First-principles data

DFT (LDA) run on GeSb2S2Te2 (R3m), sheet, 2 layers finished: cleavage energy E_cl = 0.37 J/m2
DFT-r2SCAN run on CuPt-ordered Ga2AsSb (R3m), neutral As interstitial, 28-atom cell, from the pure elements (remark: doubtful: it includes the strain energy of another functional's geometry) finished: E_f = 2.79 eV
DFT-PBEsol run on Si3C (No. 44), (110)-oriented surface, d_slab = 9.7 Å finished: surface energy σ = 1.53 J/m2
DFT (LDA) run on Mg6CdIn (No. 123) finished: DOS near E_F (about ±0.4 eV) = 0.388 states/eV per atom
MACE-MPA-0 (machine-learned potential) run on GaAl5N6 (No. 156), neutral aluminum vacancy (V(Al)) (site 1 of 5), 48-site supercell, all Δμ = 0 relative to the elemental phases finished: E_f = 8.48 eV
revPBE+D3(BJ) run on NaBiS2 (sodium bismuth sulfide) (No. 166), (11-20)-oriented surface, d_slab = 12.2 Å (remark: doubtful: it includes the strain energy of another functional's geometry) finished: surface energy σ = 0.79 J/m2
DFT-PBEsol run on Bi2Sb2SeTe5, two-dimensional crystal finished: E_vac − E_VBM = 5.20 eV
DFT-PBE run on BAlSb2 (No. 160), (11-20)-oriented surface, d_slab = 4.0 Å finished: E_vac − E_VBM = 5.15 eV
DFT-PBEsol run on LiAsSe2 (No. 12), (110)-oriented surface, d_slab = 10.8 Å (remark: doubtful: the cells may differ in a second way, such as a distortion that only some of them made, so their differences needn't come from the stated change) finished: average nearest-neighbor distance = 2.443 angstrom, closest atom–atom distance = 2.326 angstrom
DFT-PBE run on Co4Pt3Cu5 (Pmm2) finished: DOS near E_F (about ±0.4 eV) = 0.955 states/eV per atom, near-E_F spin polarization = -53.95 %, largest atomic spin magnetic moment = 1.829 Bohr magnetons
HSEsol run on HfZrP2I2 (No. 6) (remark: doubtful: it includes the strain energy of another functional's geometry) finished: enthalpy of mixing ΔH_mix from the P3m1 end members ZrPI and HfPI = -0.096 meV/atom
DFT-PBEsol run on 3C-aluminum nitride, zinc substituting for aluminum (Zn(Al)), 12.5% Zn doping (remark: doubtful: the moment doesn't fit the electron count, so bands are partly filled on this k-mesh) finished: net spin magnetization integrated over the cell = 0.528 Bohr magnetons, largest atomic spin magnetic moment = 0.060 Bohr magnetons
PET-MAD-S 1.6 (machine-learned potential) run on AlGa3Sb3Bi (Pmm2) finished: polycrystalline transverse sound velocity = 2.200 km s⁻¹, Debye temperature derived from elastic moduli = 234.7 K
DFT-PBE run on cubic sodium selenoantimonate, (001)-oriented surface, d_slab = 7.4 Å finished: E_vac − E_VBM = 5.94 eV
DFT-r2SCAN run on SrCa3Si8 (No. 21) (remark: doubtful) finished: DOS near E_F (about ±0.4 eV) = 0.256 states/eV per atom
rev-vdW-DF2 run on Hf5ZrN6 (No. 12), (100)-oriented surface, d_slab = 20.3 Å finished: electron work function = 2.59 eV
optB88-vdW run on Ga2AlSb3 (Imm2), (100) surface, 4.3 Å film finished: E_vac − E_VBM = 4.91 eV
DFT-r2SCAN run on InGa2Al3As3P3 (P1) (remark: doubtful: it includes the strain energy of another functional's geometry) finished: enthalpy of mixing ΔH_mix from the P1 end members InGa2Al3As6 and InGa2Al3P6 = 7.168 meV/atom
DFT-PBEsol run on Zn5SeTe4 (No. 44) finished: hole effective mass (harmonic mean over directions) = 0.199 m_e
SevenNet-l3i5 (machine-learned potential) run on SiTeS (I212121) finished: formation energy per atom = -0.32 eV/atom
PBEsol+D3(BJ) run on ZnO (zinc oxide), (10-10)-oriented surface, d_slab = 11.2 Å finished: E_vac − E_VBM = 5.76 eV; vs measured: ionisation energy = 7.82 eV ((10-10) face)
RPBE run on WMo2Si6 (No. 21), (001)-oriented surface, d_slab = 13.2 Å finished: calculated band-gap energy = 0.00 eV
DFT-r2SCAN run on SnGe4 (No. 12), (100)-oriented surface, H-terminated 18.2 Å slab finished: CBM depth below vacuum = 4.16 eV
DFT (LDA) run on molybdomenite (lead selenite), two-dimensional crystal, 2L (remark: doubtful) finished: effective mass of electrons = 0.66 m_e